Calculated properties

PBE run on La3FeAl2O9 in P4/mmm (remark: doubtful) finished: largest atomic spin magnetic moment = 1.946 Bohr magnetons
PBE+U run on In2Mn2Ga2O9 in Pbam finished: largest atomic spin magnetic moment = 3.120 Bohr magnetons
PBEsol run on MnSe in I-4m2, on the lattice of MnS finished: largest atomic spin magnetic moment = 3.576 Bohr magnetons
PBE+U run on Gd3PtAg3 in R-3 finished: largest atomic spin magnetic moment = 6.960 Bohr magnetons
r2SCAN+rVV10 run on FeGa2Te4 in P-42m finished: largest atomic spin magnetic moment = 3.313 Bohr magnetons
PBE run on Lu2Cr12As7 in Pm finished: largest atomic spin magnetic moment = 2.820 Bohr magnetons
HSE06 run on cubic lanthanum ferrite in Pm-3m finished: largest atomic spin magnetic moment = 4.259 Bohr magnetons; vs expt.: LaFeO3 (Pnma): ordered moment 4.6 μB (for Fe)
PBEsol run on Fe4Pt in I4/mmm finished: largest atomic spin magnetic moment = 2.731 Bohr magnetons
r2SCAN run on Li8VO6 in R-3, +2.25% (0001) biaxial strain finished: largest atomic spin magnetic moment = 1.004 Bohr magnetons
PBE+U run on EuRu2C2 in Fddd finished: largest atomic spin magnetic moment = 6.710 Bohr magnetons
PBE+U run on Ca5Mn4O12 in P-62m finished: largest atomic spin magnetic moment = 4.530 Bohr magnetons
r2SCAN run on NaV2O4 in Pmmn finished: largest atomic spin magnetic moment = 1.660 Bohr magnetons
r2SCAN run on Mg3CoSi2O8 in Imma finished: largest atomic spin magnetic moment = 2.680 Bohr magnetons
PBEsol+U run on NiWO4 in P2/c, -0.75% uniaxial strain along [001] finished: largest atomic spin magnetic moment = 1.790 Bohr magnetons; vs expt.: unstrained NiWO4 (P2/c): ordered moment 2.25 μB (single crystal, for Ni, single-crystal neutron diffraction)
PBE run on YZr4Ni5Sn5 in R3m finished: largest atomic spin magnetic moment = 0.000 Bohr magnetons
r2SCAN run on Rb3FeAs2O8 in C2/m finished: largest atomic spin magnetic moment = 4.180 Bohr magnetons
PBEsol run on MnCl2 in C2/m, -3% biaxial strain in the (001) plane finished: largest atomic spin magnetic moment = 4.276 Bohr magnetons
HSEsol run on Mn2NF in R-3m (remark: not the ground state) finished: largest atomic spin magnetic moment = 3.609 Bohr magnetons
PBE+U run on LiPd2FeO4 in P4/nmm finished: largest atomic spin magnetic moment = 4.170 Bohr magnetons
r2SCAN run on copper chromium disulfide in R3m, +3% (0001) biaxial strain, out-of-plane dimension fixed finished: largest atomic spin magnetic moment = 3.114 Bohr magnetons, ΔE vs. the undeformed cell = 18.02 meV per atom, mean in-plane stress (negative in compression) = 5.723 GPa; vs expt.: unstrained CuCrS2 (R3m): ordered moment 2.37 μB (for Cr, by neutron diffraction)
PBE+U run on V7FeO12F4 in Amm2 finished: largest atomic spin magnetic moment = 4.330 Bohr magnetons
r2SCAN run on Cd2MnZnS4 in Cm finished: largest atomic spin magnetic moment = 4.305 Bohr magnetons
PBE+U run on Li4V5O12 in P-3 finished: largest atomic spin magnetic moment = 1.790 Bohr magnetons
revPBE run on VTiNbO6 in Cm finished: largest atomic spin magnetic moment = 1.345 Bohr magnetons